First-principles data

r²SCAN run on MnRh3Zn4 (space group P4/mmm) finished: unscreened Drude plasma frequency ħω_p = 4.78 eV, smallest principal Drude plasma energy ħω_p = 3.67 eV, ħω of the lowest plasmon = 13.14 eV, plasmonic figure of merit −ε′/ε″ at 633 nm = 0.10, solar absorptance at zero transmittance = 41 %, VLT (10 nm film) = 25 %
r²SCAN run on WN (tungsten mononitride) (space group #8) finished: B_0 = 361 GPa [observed: WN (P-6m2): bulk modulus 342 GPa (powder, hydrostatic volume compression)]
r²SCAN run on CaCu5-type YFe5 finished: electric field gradient V_zz at Y = 7.62 ×10²¹ V/m², asymmetry parameter η of the Y EFG tensor = 0.00
r²SCAN run on HfPt5Al (space group #123) finished: L* = 81, redness (a*) = 1, b* (CIELAB color) = -4, chroma in the CIE L*a*b* colour space = 4
r²SCAN run on Pd14PtZn (space group P4/mmm) finished: μ_Pt = 0.45 Bohr magnetons
r²SCAN run on HfZrAu2Ge4 (space group #99) finished: C_abs/V of a small sphere in water (400–700 nm) = 12 μm²/μm³, C_abs/V of a small sphere in water (700–1350 nm) = 4.0 μm²/μm³
r²SCAN run on PtCrTiO6 (space group #102) finished: magnetization M = 0.22 Bohr magnetons per atom
r²SCAN run on La3RuIn (space group P63/mmc) finished: L* = 76, redness (a*) = 6, b* (CIELAB color) = 2, chroma in the CIE L*a*b* colour space = 6
r2SCAN+SOC run on RbAgPS3 (space group C2/m) finished: spin-orbit-induced spin splitting in the valence band = 0.00 meV, linear spin-splitting coefficient for holes = 0.00 eV Å, conduction band spin-splitting energy = 0.00 meV, spin-splitting parameter α of the conduction band = 0.00 eV Å
r²SCAN run on CaY15O24 (space group #5) (remark: metallic, and in good metals electrons carry most of the heat) finished: Pugh's ratio B/G = 2.48, longitudinal elastic wave velocity (v_l) = 6.72 km s⁻¹, shear-wave speed c_s = 3.44 km s⁻¹, Debye velocity = 3.85 km s⁻¹, θ_Debye = 465 K, minimal lattice thermal conductivity (k_min) = 1.2 W/m-K
r²SCAN run on Bi7Ti4TaO21 (space group #5) finished: electron occupation of the 5d subshell per tantalum atom = 2.3, occupied Ta 5d band centre relative to the VBM = -3.93 eV, electron occupation of the 2p subshell per oxygen atom = 4.9, occupied O 2p band centre relative to the VBM = -2.54 eV
HSE06 run on PmCmV2O8 (space group #119) (remark: 4f levels left out) finished: calculated E_g (direct) = 4.13 eV, calculated E_g (with SOC) = 3.52 eV